Computed values

When SnSSe [P21/m] is calculated with PET-OMat-S+D3(BJ) (machine-learned potential), the mean atomic volume is 24 A^3/atom.

When tetragonal CsCuZrN2 [P-4m2] is calculated with MACE-MPA-0 (machine-learned potential), the mean atomic volume is 20 A^3/atom.

We ran DFT (LDA) on Pt2Mo-type VNi2 [Immm] and found that its mean atomic volume is 11 A^3/atom. As measured, VNi2 (Immm) has a volume of 11.57 Å³/atom (diffraction).

When AgCuS2 [P21/c] is calculated with DFT-PBE, the mean atomic volume is 20 A^3/atom.

We ran DFT-PBE on orthorhombic MoW5 [Cmmm] and found that its mean atomic volume is 16 A^3/atom.

When tetragonal PtNiSi2 [P4mm] is calculated with MACE-MPA-0 (machine-learned potential), the mean atomic volume is 13 A^3/atom.

We ran PET-MAD-S 1.6 (machine-learned potential) on Cs2SnI6 double perovskite and found that its mean atomic volume is 45 A^3/atom. When it is measured, the volume is 43.67 Å³/atom (293 K, diffraction).

When InSb-I is calculated with DFT-PBEsol, the mean atomic volume is 35 A^3/atom. In the lab, InSb (F-43m) shows a volume of 33.98 Å³/atom (diffraction).

We ran CHGNet 0.3.0+D3(BJ) (machine-learned potential) on trigonal PtS2 [P-3m1] and found that its mean atomic volume is 17 A^3/atom. In the lab, PtS2 (P-3m1) shows a volume of 18.26 Å³/atom (diffraction).

We ran rigid-ion Morse (force field) on alpha-quartz SiO2 [P3221] and found that its mean atomic volume is 13 A^3/atom. Experiment gives it a volume of 12.57 Å³/atom (diffraction).

When sapphire (Al2O3) is calculated with rigid-ion Morse (force field), the mean atomic volume is 8 A^3/atom. When it is measured, the volume is 8.47 Å³/atom (diffraction).

We ran DFT-PBEsol on tetragonal Si2CGe [I-42d] and found that its mean atomic volume is 15 A^3/atom.